DFT results

1. Ga3N2As [P3m1, trigonal]: MACE-MPA-0 (machine-learned potential) volume 14.9 Å³/atom
2. Au2HgTe2 [Pmmn, orthorhombic]: SG4 volume 24.6 Å³/atom
3. Zr2HfC2N [P-3m1, trigonal]: PET-OMAD-S (machine-learned potential) volume 12.3 Å³/atom
4. LaPt2In2B [P4/mmm]: PET-OMat-S (machine-learned potential) volume 20.1 Å³/atom
5. Ti4Fe [I4/m], at 6 GPa: DFT-r2SCAN volume 14.7 Å³/atom
6. Ca8Pd3Au [P422, tetragonal]: DFT-r2SCAN volume 28.1 Å³/atom
7. Ag4Sn2S2TeSe3 [P1]: HISS volume 27.5 Å³/atom
8. In7PAs6 [R3m, rhombohedral]: HISS volume 27.5 Å³/atom
9. chalcopyrite CuBSe2, -1.5% (100) biaxial strain: HISS+SOC volume 16.5 Å³/atom
10. Mg4Sn3GeN8 [P1, triclinic]: DFT-PBEsol volume 13.4 Å³/atom
11. V2Ta [P-3m1, trigonal]: TM volume 14.9 Å³/atom [experiment: V2Ta (Fd-3m): volume 15.29 Å³/atom (diffraction)]
12. Ti3Si4C7 [R3m, rhombohedral], +2% (10-10) biaxial strain: DFT-PBEsol volume 11.7 Å³/atom
13. Ti2Ir2BiSb [P-4m2, tetragonal]: DFT-PBEsol volume 19.6 Å³/atom
14. Y3CdAl3Ge2 [P-62m, hexagonal]: optB88-vdW volume 21.2 Å³/atom
15. LaGaSiN [P4/nmm, tetragonal]: r2SCAN+SOC volume 17.8 Å³/atom
16. Ge2C [I-4m2]: DFT-r2SCAN volume 15.1 Å³/atom
17. K2OsO2Br2Cl2 [Fmmm]: DFT-PBEsol volume 24.9 Å³/atom
18. Y2FeNi [P4/mmm, tetragonal]: PET-OMat-S (machine-learned potential) volume 18.8 Å³/atom
19. LiBSe2 [I-42d, tetragonal]: BLYP volume 18.9 Å³/atom
20. BaPbS2 [Pm, monoclinic]: DFT-HSE06 volume 30.7 Å³/atom
21. InGa2PAs2 [Imm2, orthorhombic]: DFT-HSE06 volume 23.8 Å³/atom
22. TaAu [P4/nmm, tetragonal], 4/4 superlattice: MACE-MPA-0 (machine-learned potential) volume 17.9 Å³/atom
23. Si2N2O [Cmc21], +4.5% biaxial strain in the (001) plane: mBEEF volume 12.7 Å³/atom [experiment: unstrained Si2N2O (Cmc21): volume 11.76 Å³/atom (diffraction)]
24. TlIn3H4S4 [P1, triclinic]: MACE-MPA-0+D3(BJ) (machine-learned potential) volume 24.6 Å³/atom